When an isolated sheet of SnSeTe (+2.4% in-plane biaxial strain) is calculated with r²SCAN (remark: without LO-TO splitting), the maximum zone-center phonon frequency (no LO-TO splitting) is 221 cm⁻¹.

When CuAlSSe (space group R3m) (-0.75% biaxial strain in the (11-20) plane) is calculated with GGA-PBE (remark: without LO-TO splitting), the maximum zone-center phonon frequency (no LO-TO splitting) is 507 cm⁻¹.

When Pb5SSe2Te2 (space group Imm2) is calculated with PET-MAD-S 1.6 (machine-learned potential) (remark: without LO-TO splitting), the maximum zone-center phonon frequency (no LO-TO splitting) is 178 cm⁻¹.

When NiCoRu2 (space group P3m1, No. 156) is calculated with MACE-MPA-0 (machine-learned potential) (remark: without LO-TO splitting), the maximum zone-center phonon frequency (no LO-TO splitting) is 253 cm⁻¹.

When Al10MoW (space group P312, No. 149) is calculated with EAM (force field) (remark: without LO-TO splitting), the maximum zone-center phonon frequency (no LO-TO splitting) is 280 cm⁻¹.

We ran GGA-PBE on ScGaO3 (space group Cm) (remark: without LO-TO splitting) and found that its maximum zone-center phonon frequency (no LO-TO splitting) is 716 cm⁻¹.

We ran PBE+D3(BJ) on SnCs2I6 double perovskite (+1% uniaxial deformation along [001]) (remark: without LO-TO splitting) and found that its maximum zone-center phonon frequency (no LO-TO splitting) is 151 cm⁻¹.

We ran MACE-MPA-0 (machine-learned potential) on Ca2LaIrO6 (space group R-3) (remark: without LO-TO splitting) and found that its maximum zone-center phonon frequency (no LO-TO splitting) is 639 cm⁻¹.

We ran EAM (force field) on MoW (space group Cmmm, No. 65) (under biaxial strain of +2% in the (100) plane, other dimensions fixed) (remark: without LO-TO splitting) and found that its maximum zone-center phonon frequency (no LO-TO splitting) is 245 cm⁻¹.

When HfSiC2 (space group P3m1, No. 156) is calculated with PET-OMat-S (machine-learned potential) (remark: without LO-TO splitting), the maximum zone-center phonon frequency (no LO-TO splitting) is 796 cm⁻¹.

We ran MACE-MPA-0 (machine-learned potential) on ThB2C (space group R-3m, No. 166) (remark: without LO-TO splitting) and found that its maximum zone-center phonon frequency (no LO-TO splitting) is 1302 cm⁻¹.

We ran GGA-PBEsol on wurtzite AlSb (space group P63mc) (+0.8% biaxial strain in the (0001) plane) (remark: without LO-TO splitting) and found that its maximum zone-center phonon frequency (no LO-TO splitting) is 316 cm⁻¹. Experimentally, unstrained AlSb (F-43m) has a highest zone-centre phonon of 319 cm⁻¹ (infrared reststrahlen reflectivity).

We ran PET-OMAD-S (machine-learned potential) on Ag2SrSi2 (space group I4/mmm, No. 139) (+2% equibiaxial strain in (001)) (remark: without LO-TO splitting) and found that its maximum zone-center phonon frequency (no LO-TO splitting) is 413 cm⁻¹.

When Cd2PI (space group R3m) (-0.5% biaxial strain in the (0001) plane) is calculated with PET-OMat-S+D3(BJ) (machine-learned potential) (remark: without LO-TO splitting), the maximum zone-center phonon frequency (no LO-TO splitting) is 305 cm⁻¹.

We ran PET-MAD-S 1.6 (machine-learned potential) on TlAl7 (space group R-3m) (remark: without LO-TO splitting) and found that its maximum zone-center phonon frequency (no LO-TO splitting) is 352 cm⁻¹.

We ran SevenNet-l3i5 (machine-learned potential) on hcp Os (remark: without LO-TO splitting) and found that its maximum zone-center phonon frequency (no LO-TO splitting) is 193 cm⁻¹.